First-principles data

[HSE06 hybrid DFT] tungsten trioxide (Pbcn), at 12 GPa: volume = 11.8 Å³ per atom [lab value: WO3 (P21/c) at ambient pressure: volume = 13.22 Å³/atom (diffraction)]
[DFT-LDA] SrNiSeO6 (P312), at 4 GPa: volume = 11.5 Å³ per atom